1T-VTe2 (P-3m1), 2D slab, 4 monolayers / PBE+D3(BJ) / cleavage energy 0.66 J/m2
C15 YIr2, Zr substituting for Y, substituted fraction x = 1/8 / PET-MAD-S 1.6 (machine-learned potential) / energy of substitution 0.46 eV
C49 ZrSi2, (110) face, 14.3 Å slab / LDA / E_vac − E_F 3.40 eV [experiment: ZrSi2 (Cmcm): work function 3.95 eV]
fluorite-type CoSi2 (Fm-3m), neutral Si vacancy, 24-atom simulation cell, Co-rich chemical potentials / r2SCAN / defect formation enthalpy ΔH_f 2.07 eV
rutile-type RhO2, (110) face, 12.7 Å slab / LDA / E_vac − E_F 6.80 eV
Be2Zn4S3Se3 (P1), P substituting for S (site 1 of 3), 1 in 9 / PBEsol (remark: doubtful: the moment doesn't fit the electron count, so bands are partly filled on this k-mesh) / net spin magnetization integrated over the cell 0.530 Bohr magnetons / maximum spin magnetic moment on a single atom 0.093 Bohr magnetons
IrSi (P213), neutral Si vacancy, supercell size: 32 atoms / PBEsol / average outward movement of the atoms coordinating the defect site -0.011 Å / largest displacement of a host atom 0.134 Å
ordered AlP0.4As0.6 (R3m), (11-20) face, 8.0 Å slab / RPBE / IP 5.43 eV
ordered In0.5Ga0.5P0.25As0.75 (R3m), neutral H interstitial defect, supercell size: 32 atoms / PBEsol / largest displacement of a host atom 0.564 Å
Al2CTe (R3m), (11-20) face, 9.2 Å slab / PBEsol / IP 4.49 eV
ordered Mg0.75Zn0.25O (P4/mmm), (110) face, 4.3 Å slab / PBE / mean nearest-neighbor separation 2.119 Å / distance between the top and bottom atomic planes of the slab 2.301 Å / separation of the closest pair of atoms 2.113 Å
SnGeSi (Cm), (010) face, H-terminated 6.2 Å slab / PBEsol / CBM depth below vacuum 3.31 eV
demicheleite-(Cl) (BiSCl) / PET-MAD-S 1.6+D3(BJ) (machine-learned potential) / average volume per atom 25.8 Å^3/atom [experiment: volume 25.79 Å³/atom (diffraction)]
SnC (P63mc), neutral Sn vacancy (site 4 of 4), supercell size: 48 atoms / PBEsol / average outward movement of the atoms coordinating the defect site 0.205 Å / largest displacement of a host atom 0.219 Å
Na3LiC2O6 (Cm) / PBE (remark: doubtful: the cell and its end members may not have kept one structure) / ΔE_mix vs. C2/m Na2CO3 and C2/m Li2CO3 19.91 meV per atom
Al3BN4 (P-43m) / PW91 / ΔE_mix vs. F-43m BN and F-43m AlN 216.8 meV per atom